Mn3Zn (space group I4/mmm) was studied in GGA-PBEsol, where its calculated band gap equals 0.00 eV.
Within GGA-PBE, Ti3V3C2N4 (space group C2/m) (+2.4% biaxial strain in the (001) plane, other dimensions held) is found to have a density of states within about 0.4 eV of the Fermi level of 0.533 states/eV per atom, an energy relative to the unstrained cell of 19.81 meV/atom and a mean in-plane stress, positive in tension of 13.49 GPa.
Within PET-OMat-S (machine-learned potential), SrRuO3 (SRO) (space group I4/mcm) (+1.5% biaxial strain parallel to (001)) is found to have a volume of 12.6 Å³ per atom. Experiment gives unstrained SrRuO3 (Pnma) a volume of 12.08 Å³/atom (diffraction).
CaMn2As2 (space group P-3m1) (+2% biaxial strain in the (0001) plane) was studied in revPBE, where its largest spin moment on one atom equals 3.672 μB.